Computed values

compound & space group & case & theory & remark & result & expt. \\
\hline
triclinic C$_{9}$H$_{11}$ClN$_{2}$O & No. 2 & at 1.5 GPa & HSE06+D3 & - & lattice constant a 6.771 Å; lattice constant b 8.688 Å; lattice constant c 8.593 Å; density 1.512 g/cm³; mean distance to the nearest neighbour 1.126 Å; shortest distance from O to its first shell of neighbours 0.978 Å & C9H11ClN2O (P-1): a = 7.275, b = 8.882, c = 9.323 Å (single crystal, 293 K, single-crystal X-ray diffraction, on the paper's own axes) \\
tetragonal yttrium tantalate (YTaO$_{4}$) & No. 115 & at 10 GPa & r2SCAN & - & lattice constant a 3.526 Å; lattice constant c 5.260 Å; density 8.476 g/cm³; mean distance to the nearest neighbour 2.094 Å; shortest distance from O to its first shell of neighbours 2.021 Å; longest distance from O to its first shell of neighbours 2.523 Å & YTaO4 (phase not stated) at ambient pressure: density 7.5 g/cm³ (Nb-activated phosphor) \\
orthorhombic Li$_{2}$Ba$_{2}$BiSb & No. 74 & +1% equibiaxial strain in (001) & HSE06 & - & lattice constant a 7.122 Å; lattice constant b 7.120 Å; lattice constant c 15.18 Å; density 5.346 g/cm³; mean distance to the nearest neighbour 3.125 Å; shortest distance from Bi to its first shell of neighbours 3.005 Å & - \\
LaO3 & Cmcm & - & r2SCAN & - & lattice constant a 4.071 Å; lattice constant b 12.54 Å; lattice constant c 4.195 Å; density 5.798 g/cm³; mean distance to the nearest neighbour 1.832 Å & - \\
monoclinic ordered NiSi$_{0.25}$Ge$_{0.75}$ & No. 6 & +3% equibiaxial strain in (010) & r2SCAN & - & lattice constant a 5.447 Å; lattice constant b 3.249 Å; lattice constant c 5.936 Å; density 7.598 g/cm³; mean distance to the nearest neighbour 2.329 Å; shortest distance from Si to its first shell of neighbours 2.274 Å & - \\
hexagonal Fe$_{3}$InSn$_{2}$ & No. 191 & at 12 GPa & PBEsol & - & lattice constant a 5.109 Å; lattice constant c 4.219 Å; density 9.050 g/cm³; mean distance to the nearest neighbour 2.561 Å; shortest distance from In to its first shell of neighbours 2.554 Å; longest distance from In to its first shell of neighbours 2.554 Å & - \\
orthorhombic Ca$_{4}$N$_{2}$Se & No. 63 & - & HSE06 & - & lattice constant a 3.730 Å; lattice constant b 12.25 Å; lattice constant c 12.16 Å; density 3.196 g/cm³; mean distance to the nearest neighbour 2.489 Å; shortest distance from N to its first shell of neighbours 2.379 Å & - \\
Mn3Pt4Ni4 & Immm & -0.75% biaxial strain in the (001) plane & PBEsol & not the ground state & lattice constant a 2.674 Å; lattice constant b 3.504 Å; lattice constant c 29.58 Å; density 14.14 g/cm³; mean distance to the nearest neighbour 2.545 Å; shortest distance from Mn to its first shell of neighbours 2.516 Å & - \\
α-krypton difluoride & No. 139 & at 1 GPa & HSE06+D3 & - & lattice constant a 4.116 Å; lattice constant c 6.500 Å; density 3.673 g/cm³; mean distance to the nearest neighbour 1.876 Å; shortest distance from F to its first shell of neighbours 1.876 Å; longest distance from F to its first shell of neighbours 1.876 Å & KrF2 (I4/mmm) at ambient pressure: a = 4.179, c = 6.489 Å (single crystal, 148 K, single-crystal X-ray diffraction); KrF2 (tetragonal) at ambient pressure: density 3.24 g/cm³ (298 K) \\
orthorhombic Fe$_{2}$CoNi$_{5}$ & No. 47 & +2.4% uniaxial strain parallel to [001] & PBEsol & - & lattice constant a 3.429 Å; lattice constant b 3.507 Å; lattice constant c 7.088 Å; density 9.042 g/cm³; mean distance to the nearest neighbour 2.452 Å; shortest distance from Co to its first shell of neighbours 2.452 Å & - \\
hexagonal HfZr$_{5}$O$_{6}$ & No. 189 & - & r2SCAN & - & lattice constant a 5.277 Å; lattice constant c 6.380 Å; density 7.884 g/cm³; mean distance to the nearest neighbour 2.170 Å & - \\
InAl7As7P & Cm & -1.5% biaxial strain in the (100) plane & r2SCAN & - & lattice constant a 13.48 Å; lattice constant b 3.969 Å; lattice constant c 13.75 Å; density 3.936 g/cm³; mean distance to the nearest neighbour 2.426 Å; shortest distance from P to its first shell of neighbours 2.362 Å & - \\
monoclinic ZrSnS$_{2}$Se$_{2}$ & No. 8 & +1.5% equibiaxial strain in (010) & r2SCAN & - & lattice constant a 13.34 Å; lattice constant b 7.503 Å; lattice constant c 7.622 Å; density 4.568 g/cm³; mean distance to the nearest neighbour 2.600 Å; shortest distance from Sn to its first shell of neighbours 2.602 Å & - \\
trigonal VPt$_{4}$SSe$_{9}$ & No. 156 & - & r2SCAN+rVV10 & - & lattice constant a 3.692 Å; lattice constant c 26.55 Å; density 8.340 g/cm³; mean distance to the nearest neighbour 2.501 Å & - \\
Pd6CuAuIn2 & P-1 & - & r2SCAN & - & lattice constant a 4.725 Å; lattice constant b 7.637 Å; lattice constant c 9.465 Å; density 11.89 g/cm³; mean distance to the nearest neighbour 2.710 Å; shortest distance from Cu to its first shell of neighbours 2.673 Å & - \\
orthorhombic Co$_{2}$Ni$_{2}$Cu$_{3}$ & No. 44 & -1.5% uniaxial strain parallel to [001] & r2SCAN & - & lattice constant a 2.468 Å; lattice constant b 3.681 Å; lattice constant c 16.90 Å; density 9.215 g/cm³; mean distance to the nearest neighbour 2.407 Å; shortest distance from Cu to its first shell of neighbours 2.391 Å & - \\